DFT results

We ran DFT-r2SCAN on orthorhombic dicalcium stannide (temperature: 600) and found that its κ<sub>L</sub>,c(600 K) from DFT (r2SCAN) + phonon BTE is 0.77 W m⁻¹ K⁻¹.
We ran DFT-r2SCAN on K8Ba4Y4Se11SI3Br (Pm) and found that its compression modulus is 30 GPa.
We ran DFT-r2SCAN on CaSiAs2 (Pna21) and found that its ΔE<sub>f</sub> is -0.70 eV/atom.
We ran DFT-r2SCAN on Th<sub>3</sub>V<sub>4</sub>O<sub>16</sub> (P2<sub>1</sub>, #4) and found that its atomic volume is 13.5 Å³ per atom.
When the TlBaLaSc<sub>2</sub>Se<sub>2</sub>S<sub>4</sub>(010) surface (Cc, #9) is calculated with DFT-r2SCAN, the IP is 4.71 eV.
We ran DFT-r2SCAN on ZrV(BO<sub>3</sub>)<sub>2</sub> (R-3, #148) and found that its crystallographic density D<sub>x</sub> is 4.26 g cm⁻³, its ΔE vs. competing phases is 40 meV atom⁻¹ and its E<sub>coh</sub> per atom is 6.84 eV/atom.
We ran r2SCAN+U on trirutile-type nickel tantalate and found that its crystallographic density D<sub>x</sub> is 8.41 g cm⁻³ and its ΔE vs. competing phases is -35 meV atom⁻¹.
When CuPt<sub>2</sub>SnO<sub>7</sub> (P-1, #2) is calculated with r2SCAN+U, the magnetic moment per atom is 0.00 μB/atom.
We ran r2SCAN+U on Pb<sub>4</sub>Bi<sub>3</sub>Fe<sub>2</sub>Cr<sub>3</sub>O<sub>16</sub> (P3m1, #156) and found that its atomic volume is 14.9 Å³ per atom.
When MgNiSc<sub>3</sub>N<sub>4</sub> (Cmcm, #63) is calculated with r2SCAN, with independent particles, the Im(ñ) of the film at 193 nm is 1.33 and the Re(ñ) of the film at 193 nm is 2.18.
We ran r2SCAN+rVV10 on the K<sub>2</sub>Sr<sub>6</sub>Cd<sub>7</sub>Ge<sub>39</sub>(01-12) surface (R3, #146) (remark: perhaps lowered by a distortion) and found that its surface energy per unit area is 0.81 J/m2.
We ran HSEsol on ZnGaAlSiAs<sub>4</sub> (I-4, #82) and found that its atomic volume is 21.8 Å³ per atom.
When KNiF<sub>5</sub> (P2<sub>1</sub>2<sub>1</sub>2<sub>1</sub>, #19) is calculated with DFT-r2SCAN, the compression modulus is 25 GPa.
When the ordered CdSb<sub>0.5</sub>As<sub>1.5</sub>(110) surface (C2, #5) is calculated with r2SCAN+rVV10 (remark: may be polar), the surface energy per unit area is 0.86 J/m2.
We ran Boltzmann equation in the hybrid HSE06 on SrAlGeBO<sub>6</sub> (P2<sub>1</sub>/c, #14) and found that its relative coherence contribution to the lattice thermal conductivity at 300 K (BTE, HSE06) is 12.83 %, its κ<sub>lat</sub> anisotropy (most conductive over least conductive direction) at T = 300 K in HSE06 is 1.3, its lowest principal lattice thermal conductivity κ<sub>lat</sub> at T = 300 K with the HSE06 hybrid functional is 3.51 W m⁻¹ K⁻¹, its HSE06 average phonon linewidth-to-frequency ratio at 300 K is 1.6 % and its average lattice thermal conductivity at 300 K from the Boltzmann transport equation (HSE06) is 4.10 W m⁻¹ K⁻¹.
We ran DFT-HSE06 on AgScSe<sub>2</sub> (P-3m1, #164) and found that its atomic volume is 21.9 Å³ per atom.
When tetragonal lanthanum carbide is calculated with rev-vdW-DF2, the atomic volume is 16.8 Å³ per atom. Experiment gives it a volume of 16.95 Å³/atom (diffraction).
When the (111) facet of La<sub>2</sub>Si<sub>2</sub>O<sub>7</sub> (lanthanum pyrosilicate) (Pnma, #62) is calculated with DFT-r2SCAN (remark: perhaps lowered by a distortion), the surface energy per unit area is 1.07 J/m2.
We ran DFT-PBEsol on PdBe<sub>2</sub> (R-3m, #166) and found that its crystallographic density D<sub>x</sub> is 7.01 g cm⁻³, its ΔE vs. competing phases is 45 meV atom⁻¹ and its DOS at the Fermi level is 0.32 per eV per atom.
When YSb (yttrium monoantimonide) (F-43m, #216) is calculated with r2SCAN+rVV10, the compression modulus is 41 GPa. Experiment gives YSb (Fm-3m) a bulk modulus of 58 GPa (synchrotron powder X-ray diffraction under pressure).
We ran PBEsol, with the gap widened to HSE06's on BeGeN2 (I-42d) (carriers: holes) and found that its ε<sub>∞</sub> (scissor-corrected to the HSE06 gap) is 4.8 and its static relative permittivity ε<sub>r</sub> with the bandgap opened to match HSE06 is 9.0.
When ZnSnN<sub>2</sub> (zinc tin nitride) (Pmc2<sub>1</sub>, #26) is calculated with DFT-r2SCAN, the atomic volume is 13.5 Å³ per atom.
We ran DFT-r2SCAN on Y2Ag7O2Br7Cl2 (P4/nmm) and found that its shear modulus of elasticity is 14 GPa and its modulus of elasticity is 39 GPa.
We ran Boltzmann equation in r2SCAN on CsBa2Br5 (Cmcm) (temperature: 300) and found that its mean relative phonon linewidth at 300 K (BTE, r2SCAN) is 6.27 %.